Calculated properties

AlCa3Ga2NbO14Si2 (space group C2, #5) (under uniaxial strain of +1% in the [100] direction) was studied in HSE, where its computed smallest direct gap equals 5.522 eV.
Mg3ZnO4 (space group Pmmm) (at 16 GPa) was studied in HSE, where its computed smallest direct gap equals 6.059 eV.
chalcopyrite-type CuN2P ((110) plane strained biaxially by -2.4%, remaining dimensions unchanged) was studied in r2SCAN-L, where its computed smallest direct gap equals 2.198 eV.
BGa2P3 (space group Imm2, #44) was studied in HSE, where its computed smallest direct gap equals 1.923 eV and its hole mass (harmonic mean over directions) equals 0.256 m_e.
Within evGW0@r2SCAN, Li3P2SbSr3 (space group P-62m, #189) is found to have a computed smallest direct gap of 2.203 eV.
Within HSE, red P2Zn (under uniaxial strain of -0.75% in the [001] direction) is found to have a computed smallest direct gap of 2.257 eV. In the lab, unstrained P2Zn (P43212) shows a smallest direct gap of 2.46 eV (at an unstated temperature).
AlO6ScY2 (space group C2/m, #12) (keeping the ScIn2AlO6 lattice) was studied in HSE, where its computed smallest direct gap equals 5.877 eV.
CdPbF6 (space group R-3) (+1.5% biaxial strain in the (0001) plane) was studied in DD-RSH-CAM, where its computed smallest direct gap equals 7.572 eV.
AgBa2Sb (space group Fm-3m, #225) was studied in mBJ, where its computed smallest direct gap equals 0.799 eV.
Within r2SCAN+SOC, Mg2Pb2S5Sn (space group R3m, #160) is found to have a computed smallest direct gap of 0.864 eV.
Within DD-r2SCANH, Al2GaN4Sc (space group R3m, #160) ((0001)-plane biaxial strain: +1.5%) is found to have a computed smallest direct gap of 4.252 eV.
Within HSE, Sn3S4Se2 (space group P3m1) is found to have a computed smallest direct gap of 2.012 eV.